DFT results

intermetallic BaAu₂InSn(110) (P4/nmm), slab thickness = 9.8 Å by WC => work function Φ 3.40 eV
intermetallic Nb₂Co₃Cu(110) (Ama2), slab thickness = 8.5 Å by GGA-PBEsol => work function Φ 4.20 eV
Hf6CN2 (P-31m), (11-20) surface, 5.6 Å film by vdW-DF3-opt2 => work function Φ 3.66 eV
intermetallic TaPt, slab model of the (110) surface, approximately 9 Å in thickness, {11-22}-oriented in the parent hexagonal frame, palladium in place of the outermost platinum by HSE12 => work function Φ 4.32 eV
MgPd5Zn2 (I4/mmm), (100) surface, 6.1 Å film by GGA-PBEsol => work function Φ 4.74 eV
HfTiSi (hafnium titanium silicide) (P4/nmm), (101) surface, slab thickness = 9.9 Å by GGA-PBEsol => work function Φ 3.18 eV
CrB-type VB(100) (Cmcm), slab thickness = 9.0 Å by HSE06 hybrid DFT => work function Φ 3.97 eV
TaSn₂S₄Se₂ (C2/m), 2D slab, 2-layer by rVV10 (remark: doubtful: the cells may differ in a second way, such as a distortion that only some of them made, so their differences needn't come from the stated change) => work function Φ 5.62 eV
Ru2IrSi3 (P4/mmm), (110) surface, 10.4 Å film by DFT-LDA => work function Φ 5.11 eV
PtPd2Ge4 (R-3m), (11-20) surface, 3.9 Å film by HSE06 hybrid DFT => work function Φ 4.80 eV
La6SbBi5 (C2/m), (010) surface, 13.9 Å film by GGA-PBEsol => work function Φ 3.55 eV
TiV₂N (titanium vanadium nitride) (P4/nmm), (100) surface, slab thickness = 9.0 Å by HSE06 hybrid DFT => work function Φ 3.38 eV
intermetallic Sc₄AgIn₂Ga(101̄0) (R3̄m), slab thickness = 5.6 Å by WC => work function Φ 3.30 eV
TiPdGe (titanium palladium germanide) (P6̄m2), (112̄0) surface, slab thickness = 4.3 Å by r2SCAN meta-GGA => work function Φ 4.58 eV
intermetallic ScGaAl(010) (Pnma), slab thickness = 8.1 Å by BEEF-vdW => work function Φ 4.32 eV
FePd3Cu (Cmcm), (100) surface, 5.8 Å film by GGA-PBEsol => work function Φ 4.91 eV
IrSi (iridium silicide) (P2₁/c), (100) surface, slab thickness = 8.4 Å by HSE06 hybrid DFT => work function Φ 5.07 eV; vs lab value: IrSi (Pnma): work function = 5.08 eV (photoemission in UHV)
intermetallic Y₂RhSn(100) (P2₁/m), slab thickness = 11.6 Å by HSE06 hybrid DFT => work function Φ 3.84 eV
Ti2NbSn (Ama2), (110) surface, 4.3 Å film by r2SCAN meta-GGA => work function Φ 3.92 eV
intermetallic CoZnSn(100) (Ama2), slab thickness = 10.3 Å by DFT-LDA => work function Φ 4.70 eV
V₂NiSi₂ (vanadium nickel silicide) (C2/m), (001) surface, slab thickness = 7.6 Å by HSE06 hybrid DFT => work function Φ 4.19 eV
intermetallic Fe₄Ir, slab model of the (110) surface, ≈9-Å-thick layer, film plane {310} in the underlying cubic frame by GGA-PBEsol => work function Φ 4.08 eV
intermetallic La₅AuSn₂(100) (Pbam), slab thickness = 12.1 Å by BEEF-vdW => work function Φ 2.69 eV
intermetallic Sc₂IrCoGa₄(010) (Amm2), slab thickness = 8.1 Å by GGA-PBEsol => work function Φ 4.42 eV